Calculated properties

At the DFT (LDA) level, V2NbHfO8 (space group P2/m, #10) shows a cell parameter a of 4.611 angstrom, a lattice parameter b of 3.011 angstrom, a length of lattice vector c of 9.234 angstrom, a density of 6.494 g/cm^3, a nearest-neighbor distance averaged over all atoms of 1.943 angstrom and a conventional-cell β of 90.29 °.
According to DFT-PBE, tantalum pentoxide (Ta2O5) (space group Pmmn, #59) (ε_[010] = -2.25%, uniaxial) has a cell volume per atom of 14.0 Å^3/atom. In the lab, unstrained Ta2O5 (Pmmm) shows a volume of 12.73 Å³/atom (diffraction).
At the DFT-PBE level, ordered W0.5Mo0.5O3 (space group Amm2, #38) (uniaxial ε_[010] = +3%, ε⊥ = 0) shows a static dielectric constant ε0 of 51.1.
At the MACE-MPA-0 (machine-learned potential) level, AgSbSe2 (space group P3m1) shows a cell volume per atom of 31.4 Å^3/atom.